First-principles data

tetragonal Ba5OS4 in I4
functional: DD-r2SCANH with spin-orbit coupling
bandgap difference (lowest direct − fundamental, DD-r2SCANH): 0.05 eV

orthorhombic lanthanum chromium antimonide LaCrSb3 in Pbcm
functional: r2SCAN+rVV10
largest atomic magnetic moment: 3.17 μB
saturation magnetization: 0.00 T
abs(P(EF)): 0.00 %
energy gain of the FM state over the most stable alternative spin configuration: -37 meV per magnetic atom
experiment: ordered moment 1.61 μB (single crystal, for Cr, 2 K, SQUID magnetometry), saturation moment per atom 0.324 μB (single crystal, SQUID magnetization)

tetragonal thallium zinc chloride Tl3ZnCl5 in I4/mcm
functional: HSEsol
theoretical minimum direct band gap: 4.03 eV
theoretical band gap including spin-orbit coupling: 3.77 eV
density: 5.76 g/cc
formation energy ΔEcp relative to the most competing phases: -3 meV atom⁻¹

monoclinic platinum sulfide Pt5S4 in P21/c
functional: RPBE
CO adsorption energy (RPBE): -0.85 eV

orthorhombic barium gallium selenide BaGa2Se4 in Cccm
functional: an estimate of Ce³⁺'s light (r2SCAN+U ΔSCF and a learned potential's force constants)
estimated Ce³⁺ Stokes shift: 0.08 eV
est. emission FWHM per band (Ce³⁺ doublet, 300 K): 106 meV

ScAl3N4 in Amm2
functional: r2SCAN+rVV10
total magnetic moment per atom: 0.0 μ_B/atom

tetragonal lithium lanthanum antimonide LiLaSb in P4/nmm
functional: r2SCAN+rVV10
density: 5.70 g/cc
formation energy ΔEcp relative to the most competing phases: -2 meV atom⁻¹
atomisation energy per atom: 3.96 eV atom⁻¹
D(EF): 0.42 per eV per atom

monoclinic lithium cadmium indium sulfide LiCd2InS4 in Cm
functional: hybrid DFT (HSE06)
theoretical minimum direct band gap: 2.34 eV
theoretical band gap including spin-orbit coupling: 2.33 eV

monoclinic SbTeSe3 in P21/m, (31-1) facet
functional: r2SCAN+rVV10
remark: perhaps lowered by a distortion
surface formation energy: 0.2 J/m²

tetragonal U-Mg-Ir compound UMg3Ir4 in P4/mmm
functional: DFT (r2SCAN)
largest atomic magnetic moment: 0.71 μB
saturation magnetization: 0.05 T
abs(P(EF)): 28 %
energy gain of the FM state over the most stable alternative spin configuration: 16 meV per magnetic atom

VCo2Ni in P4/mmm, (111) surface
functional: the study of a molecule's splitting in DFT (r2SCAN, on a path from the gas that only a learned potential relaxed)
remark: on (111)
r2SCAN activation energy for H2S dissociation from the gas phase: 0.00 eV

monoclinic lead titanium oxide PbTi2O6 in C2/m
functional: hybrid DFT (HSE06)
total magnetic moment per atom: 0.0 μ_B/atom

orthorhombic Te2SeO7 in Pmn21, (110) facet
functional: DFT (r2SCAN)
surface formation energy: 0.3 J/m²

A-La2O3
functional: DFT (r2SCAN)
static dielectric constant: 26
experiment: static permittivity 30 (approximate value)

open-framework Si (Si24) in Cmcm, Te on Si's site
functional: r2SCAN, against HSE06's band edges
donor level below the CBM: 0.34 eV
distance of the deepest charge transition level from the closer band edge: 0.34 eV

tetragonal scandium gallium sulfide Sc5GaS4 in I4/m
functional: DFT (r2SCAN)
average volume per atom: 18 Å³/atom

B2 ZrRu
functional: DFT (r2SCAN)
bulk modulus B: 193 GPa

hexagonal Gd6MnPo2 in P-62m
functional: DFT (r2SCAN)
heat of formation: -0.6 eV atom⁻¹

Cu2HgSiSe2S2 in C2
functional: DFT (r2SCAN)
elastic shear modulus: 28 GPa
elastic modulus: 74 GPa

orthorhombic Mn-Fe-Sn compound MnFe2Sn3 in Cmmm, (001) facet
functional: DFT (r2SCAN)
remark: on the MnFe2Sn side of (001), O next to Mn, H to Fe and Mn
r2SCAN activation energy for dissociation of adsorbed H2O: 0.59 eV
r2SCAN activation energy for H2O dissociation from the gas phase: 0.25 eV
H2O dissociation TS energy (r2SCAN): 0.248 eV

GdThTe6 in Amm2
functional: DFT (r2SCAN)
bulk modulus B: 35 GPa

monoclinic bismuth scandium sulfide BiSc3S6 in P21/m
functional: DFT (r2SCAN)
lowest antisite pair formation energy: 0.59 eV

MnIr2 in C2/m
functional: DFT (r2SCAN)
largest atomic magnetic moment: 3.62 μB
saturation magnetization: 0.00 T
abs(P(EF)): 0.00 %
energy gain of the FM state over the most stable alternative spin configuration: -255 meV per magnetic atom

Zn2ScSbO6 in R3
functional: DFT (r2SCAN)
heat of formation: -2.2 eV atom⁻¹

SrNb2O6 in P21/c
functional: HSE06 with spin-orbit coupling where it matters, at 300 K
electron density-of-states effective mass (HSE06): 2.62 m0

Ti2Sn in P63/mmc
functional: DFT (PBEsol)
heat of formation: -0.4 eV atom⁻¹

L12 MnNi3
functional: DFT (r2SCAN)
rms Fermi velocity: 5.79 10⁵ m/s
a-axis plasma frequency: 5.90 eV
ħω_p,b: 5.90 eV
plasma frequency along the c axis: 5.90 eV

monoclinic CuIn2AsTe2 in Cc
functional: hybrid DFT (HSE06)
theoretical minimum direct band gap: 0.70 eV

Zn2GaO2N in Cmc21
functional: r2SCAN+rVV10
density: 5.88 g/cc
formation energy ΔEcp relative to the most competing phases: 18 meV atom⁻¹
atomisation energy per atom: 4.15 eV atom⁻¹

tetragonal Zn2GeS4 in I-4, (103) facet
functional: DFT (r2SCAN)
remark: may be polar
surface formation energy: 0.6 J/m²

trigonal nickel titanium oxide Ni15Ti4O24 in P-3m1
functional: DFT (r2SCAN)
total magnetic moment per atom: 0.4 μ_B/atom

rhombohedral dysprosium copper sulfide DyCu3S3 in R-3
functional: DFT (r2SCAN)
elastic shear modulus: 39 GPa
elastic modulus: 101 GPa